Debye temperature, by material and method

ScCo (Pm-3m)
- calculated, r2SCAN meta-GGA: 457 K
- lab: 446 K (CsCl type, calorimetric, extrapolated to 0 K)

AlB2-type NbB2 (P6/mmm)
- calculated, DFT-LDA: 901.8 K
- calculated, HSE06 hybrid DFT: 883.7 K
- calculated, r2SCAN meta-GGA: 870 K
- lab: 720 K (300 K)

beta′-AgZn (Pm-3m)
- calculated, r2SCAN meta-GGA: 227 K
- lab: 217 K (from the low-temperature heat capacity, on a polycrystal)

Er3Al5O12 (Ia-3d)
- calculated, r2SCAN meta-GGA: 639 K
- calculated, DFT-LDA: 633 K
- calculated, DFT (PBEsol): 618 K
- lab: 630 K

YbFe2Ge2 (I4/mmm)
- calculated, r2SCAN meta-GGA: 298 K
- lab: 253 K (calorimetric, T^3 term of the heat capacity)

SrGe3 (I4/mmm)
- calculated, r2SCAN meta-GGA: 289 K
- lab: 287 K (polycrystal, calorimetric, normal-state heat capacity)

zinc-blende ZnS (F-43m)
- calculated, DFT (PBEsol): 356 K
- calculated, PBE0: 361 K
- calculated, HSE06 hybrid DFT: 359 K
- lab: 339 K (zincblende, calorimetric, low-temperature limit)
- lab: 315 K (cubic, 300 K)

β-Ag2Te (P21/c)
- calculated, DFT-LDA: 181.3 K
- calculated, DFT (PBEsol): 174 K
- calculated, r2SCAN meta-GGA: 162 K
- lab: 150 K (α, monoclinic, 80 K)

α-Zn2SiO4
- calculated, r2SCAN meta-GGA: 421 K
- lab: 815 K (willemite, 298 K, calorimetric, effective value from room-temperature heat capacity)

HfRhGe (P-62m)
- calculated, r2SCAN meta-GGA: 343 K
- lab: 310 K (single crystal, calorimetric, low-temperature specific heat in 1 T)

CaC6 (R-3m)
- calculated, r2SCAN meta-GGA: 1000 K
- lab: 598 K (calorimetric, relaxation calorimetry)

rock-salt RbBr (Fm-3m)
- calculated, DFT (PBE): 133.4 K
- calculated, DFT (PBEsol): 138.1 K
- calculated, HSE06 hybrid DFT: 137 K
- lab: 131 K
- lab: 130 K (298 K, from elastic constants)
- lab: 129 K (from elastic constants)
- lab: 134 K (NaCl type, calorimetric)

Rb (Im-3m)
- calculated, r2SCAN meta-GGA: 58 K
- lab: 56 K (bcc, low-temperature value)
- lab: 55.5 K (calorimetric, low-temperature limit)
- lab: 54 K (0 K)
- lab: 55 K (approximate value)

hcp Co (P63/mmc)
- calculated, DFT (PBEsol): 544.7 K
- calculated, DFT-LDA: 565.9 K
- calculated, r2SCAN meta-GGA: 446.5 K
- lab: 460 K (compiled low-temperature limit)
- lab: 443 K (calorimetric)

Nd2Zr2O7 (Fd-3m)
- calculated, DFT (PBEsol): 523 K
- calculated, r2SCAN meta-GGA: 532 K
- calculated, DFT-LDA: 535 K
- lab: 514 K (pyrochlore, powder, calorimetric, heat capacity)

alpha-Ti3SiC2
- calculated, DFT-LDA: 835 K
- calculated, DFT (PBE): 799 K
- calculated, PBE0: 856 K
- lab: 700 K
- lab: 813 K (312 MAX phase, from elastic constants)
- lab: 608 K (312 MAX phase, diffraction)